Calculated properties

[DFT (r2SCAN)] RuIr2 (space group P-3m1): volume per atom = 14.0 A^3/atom
[DFT (r2SCAN)] YMgSn2 (space group I-42m): volume per atom = 25.0 A^3/atom
[hybrid DFT (HSE06)] GdCuS2 (space group P2_1/c): volume per atom = 19.1 A^3/atom; vs lab value: volume = 18.79 Å³/atom (diffraction)
[r2SCAN+rVV10] Ga2TeSe2 (space group I4_1md): volume per atom = 28.3 A^3/atom; vs lab value: volume = 28.26 Å³/atom (diffraction)
[r2SCAN+rVV10] BaCu2Se3 (space group Cmcm): volume per atom = 23.5 A^3/atom
[DFT (r2SCAN)] thorium monosilicide (ThSi) (space group Pnma): volume per atom = 24.4 A^3/atom; vs lab value: volume = 24.08 Å³/atom (diffraction)
[r2SCAN+rVV10] Y2Ni2Sn (space group Immm): volume per atom = 19.6 A^3/atom
[rev-vdW-DF2] Y3C (space group P-3m1): volume per atom = 24.9 A^3/atom